Calculated properties

1. Na3MoO4Cl (P4/nmm): r2SCAN+rVV10 V/N 16.1 Å³/atom [lab value: volume = 16.66 Å³/atom (296 K, diffraction)]
2. AlI3 (P21/c): MACE-MPA-0 (a learned potential that was trained on PBE), at its own relaxed structure and not DFT's V/N 48.4 Å³/atom [lab value: volume = 41.17 Å³/atom (diffraction)]